Calculated properties

crystal, symmetry, system, measured, theory, remark, result
Fe₂Rh₅Pt, I4/mmm, -, -, OFR2, -, magnetic moment per atom 0.97 μB per atom
PtPd2Ge4, R-3m, -, -, HSE06, -, computed E_gap 0.00 eV
TaFe₂Al, P4/mmm, -, -, PBEsol, without LO-TO splitting, top zone-centre optical mode 385 cm-1
FeNiF₆, R3̄, under 8 GPa pressure, -, PBEsol, -, magnetic moment per atom 0.75 μB per atom
BaCdBiBr, P4/nmm, -, -, HSE06, -, computed E_gap 0.00 eV
Li2MoS4, I-42m, -, -, rev-vdW-DF2, -, me* 0.70 mₑ
HfTa3Nb3C7, R3m, at 2.5 GPa, -, r2SCAN, -, change in cell volume -0.781 %
α-IrSn₄, -, -, -, BEEF-vdW, -, density of states within about 0.4 eV of the Fermi energy 0.318 states/eV per atom
NiSi₂, Pnnm, -, NiSi2 (Fm-3m): volume 13.17 Å³/atom (diffraction), N12, -, volume per atom 12.8 Å3/atom
Cr3Te4, R-3, -, -, r2SCAN, -, volume per atom 23.1 Å3/atom
LiLa₂AuO₂Se₂, P4̄m2, -, -, PBEsol+D3, -, minimum optical phonon frequency ω_min at the Γ point (imaginary modes negative) 40.17 cm-1
SOI₂, P2₁/m, -, -, MACE-MPA-0+D3(BJ) (machine-learned potential), doubtful: it relaxed to a cell whose proportions differ from the given one's by over 8%, formation energy -0.63 eV per atom
Ru₄NiCu₅, P3m1, -, -, HSE06, doubtful: it includes the strain energy of another functional's geometry, formation energy 0.24 eV per atom
LaBi₄ScO₉, Cm, -, -, BEEF-vdW, doubtful: it includes the strain energy of another functional's geometry, formation energy -1.93 eV per atom
La₂GeBr₂, P3̄m1, same cell size and shape as La₂SiBr₂, -, HSE12s, -, computed E_gap 0.53 eV
Xe, Im3̄m, -, "Xe (solid, Fm-3m): exciton binding energy 1.02 eV (depends on the exciton model applied), refractive index 1.49 (at 488 nm, 60 K)", HSE06+BSE, -, electron–hole binding energy of the lowest direct excitonic state 1.609 eV; energy of the first bright exciton 5.769 eV; optical absorption threshold at 10 per micron 5.544 eV; reflectance (589 nm) 5.255 %; RI at 589 nm 1.595
ordered MgS₀.₆Se₀.₄, Immm, -, -, r2SCAN, -, computed E_gap 2.61 eV
Hg₇S₃Te₄, R3m, -, -, BEEF-vdW, doubtful: it includes the strain energy of another functional's geometry, formation energy 0.01 eV per atom
InAlWO6, P-31c, -, -, PET-MAD-S 1.6 (machine-learned potential), -, minimum optical phonon frequency ω_min at the Γ point (imaginary modes negative) 101.2 cm-1
MgAg₂F₁₂, P4̄m2, -, -, rev-vdW-DF2, -, formation energy -1.22 eV per atom
Ni2AgCu2, I4mm, -, -, PET-OMat-S (machine-learned potential), without LO-TO splitting, top zone-centre optical mode 259 cm-1
HfTi₂Si₃, P1̄, -, -, MS-PBEl, doubtful: it includes the strain energy of another functional's geometry, relative energy vs. C2 ordering -1.380 meV/atom
ordered In₁.₅Al₀.₅NAs, Pm, -, -, r2SCAN, -, density of states within about 0.2 eV of the Fermi energy 0.051 states/eV per atom
C₃H₁₂GaN, R3m, under 2 GPa pressure, "C3H12GaN (R3m) at ambient pressure: volume 9.78 Å³/atom (150 K, diffraction)", r²SCAN+D3(BJ), -, volume per atom 7.9 Å3/atom
Pu2O2S, P-3m1, "+2.4% uniaxial strain along [0001], other dimensions held", -, PBEsol, -, magnetic moment per atom 2.00 μB per atom
Al₂Ti₂O₇, C2/c, under uniaxial strain of +1.5% in the [001] direction, -, PET-OMAD-S (machine-learned potential), -, energy difference ΔE with respect to the unstrained lattice 0.251 meV/atom; σ_uniaxial (tensile > 0) -0.413 GPa
hexagonal La₂O₃, -, +2% equibiaxial strain in (112̄0), unstrained La2O3 (P-3m1): static permittivity 30 (approximate value), PBEsol, -, static dielectric constant ε0 29.0
ordered NaBr₀.₅I₀.₅, P4/mmm, -, -, LDA, -, elastic constant C33 50.20 GPa; elastic constant C44 8.19 GPa; ν_VRH 0.279; longitudinal sound speed in the polycrystalline material 3.213 km s⁻¹; isotropic aggregate VS 1.779 km s⁻¹; θD from the mean sound velocity 194.8 K
VFe₂, Fd3̄m, -, -, MACE-MPA-0 (machine-learned potential), without LO-TO splitting, top zone-centre optical mode 329 cm-1
ordered Sn₀.₇₅Ge₀.₂₅O₂, C222, -, -, PBEsol, -, θD from the mean sound velocity 436.9 K
Ba2Al2O5, P4/mmm, -, -, SevenNet-0 (machine-learned potential), -, G_VRH 66.08 GPa; VRH Young's modulus 168.9 GPa; elastic constant C11 181.8 GPa; elastic constant C12 139.7 GPa; elastic constant C13 65.03 GPa; elastic constant C33 240.7 GPa
Ru₄Co, Immm, -, -, PET-OMat-S (machine-learned potential), -, formation energy 0.14 eV per atom